Computed values

- Cu3Bi2 in P-3m1: r2SCAN+D3(BJ) (remark: doubtful) density of states within about 0.2 eV of the Fermi level 0.381 states/eV per atom
- CdIn2, (001)-oriented slab, about 8 Å thick ({111} on the underlying cubic axes), with Ga for the outermost In: DFT-PBEsol mean distance to the nearest neighbour 2.984 Å, height between the outermost atoms 4.625 Å, distance from a replaced site to the nearest atom of the rest of the film 2.984 Å
- Ti3Cu2Al in Pmmn, (010) surface, 4.2 Å film: DFT-r2SCAN work function 3.8 eV
- FePdNi (010) surface in Imm2, 7.0 Å film: DFT (LDA) (remark: doubtful: it includes the strain energy of another functional's geometry) surface energy 2.7 J/m²
- ZnF2 in Fm-3m: DFT-r2SCAN volume 10 Å³ per atom [lab value: ZnF2 (P42/mnm): volume 11.55 Å³/atom (diffraction)]
- MoSi2C3 in P3m1, Sb at the Si position (site 1 of 2), 12.5% Sb: rSCAN density of states within about 0.4 eV of the Fermi level 0.358 states/eV per atom
- HfZrS4 in P-3m1, Sb at the S position (next to 3 Hf), 1 in 16: rSCAN (remark: doubtful: the moment doesn't fit the electron count, so bands are partly filled on this k-mesh) net spin moment of the cell 0.556 μB, largest spin moment on one atom 0.136 μB
- skutterudite rhodium triantimonide (110) surface, 16.3 Å film: DFT-r2SCAN mean distance to the nearest neighbour 2.596 Å, distance between the film's outermost nuclei 15.37 Å, shortest distance between two atoms 2.484 Å
- InGaSb2 in P3m1, neutral native Ga interstitial, 36-atom cell: DFT-PBEsol largest shift of a host atom 2.793 Å
- InGa4As5 (100) surface in Imm2, 8.3 Å film: DFT-HSE06 calculated smallest direct gap 1.711 eV [lab value: Ga0.8In0.2As (alloy, F-43m): band gap 1.13 eV (film, 300 K, direct; epitaxial single crystal on (100) GaAs, n = 1e17-1e18 cm-3, electroreflectance)]
- Ta2Nb2C3 in R3m: DFT-r2SCAN density of states within about 0.2 eV of the Fermi level 0.262 states/eV per atom
- wurtzite CdS in P63mc, (11-20) surface, 10.5 Å film: DFT-PBE ionization potential 6.1 eV [lab value: CdS (P63mc): ionisation energy 7.26 eV (photoemission)]
- body-centered cubic strontium (110) surface, 6.6 Å film: DFT-PBEsol mean distance to the nearest neighbour 3.900 Å, distance between the film's outermost nuclei 3.121 Å, shortest distance between two atoms 3.900 Å
- Pb2GeSiO8 in I-4: MACE-MPA-0+D3(BJ) (machine-learned potential) volume 11 Å³ per atom
- rhombohedral elemental bismuth (0001) surface, 7.8 Å film: DFT-PBEsol work function 4.2 eV [lab value: Bi (R-3m): work function 4.22 eV (relatively uncertain value, photoemission)]
- In8Al4P10SbAs in Cm: PET-OMat-S+D3(BJ) (machine-learned potential) bulk modulus 67 GPa
- α-tungsten silicide, neutral Si vacancy, 27-atom cell, Si-rich: DFT-PBEsol defect formation energy 2.9 eV
- hcp Pd in P63/mmc: DFT-PBEsol lattice constant a 2.724 Å, lattice constant c 4.569 Å, density 12.04 g/cm³, mean distance to the nearest neighbour 2.724 Å, shortest distance between two atoms 2.724 Å [lab value: Pd (Fm-3m): density 12.02 g/cm³ (at STP)]
- c-elemental silicon (110) surface, 7.7 Å film, hydrogen-capped: DFT-PBE ionization potential 4.8 eV
- TiWSi4 in F222, neutral Si vacancy (next to 9 Si, 3 Ti and 2 W), 36-atom cell, from the pure elements: PW91 (remark: doubtful: it includes the strain energy of another functional's geometry) defect formation energy 1.2 eV
- MnCr2O4 (manganese(II) chromite) in F-43m, neutral Cr vacancy, 28-atom cell, from the pure elements: DFT-r2SCAN defect formation energy 5.6 eV
- YZrRu2Cu2 in P3m1: DFT-PBEsol density of states within about 0.4 eV of the Fermi level 0.884 states/eV per atom
- Sc2AlGaSiO8 in Cm: DFT-PBEsol density 4.216 g/cm³, mean distance to the nearest neighbour 1.865 Å, lattice constant a 11.48 Å, lattice constant b 2.922 Å, lattice constant c 9.663 Å, β of the conventional cell 123.6 °
- Tl3AsSe2S in Cm, neutral S antisite on the Se site, 28-atom cell, from the pure elements: PET-OMat-S (machine-learned potential) defect formation energy 0.0 eV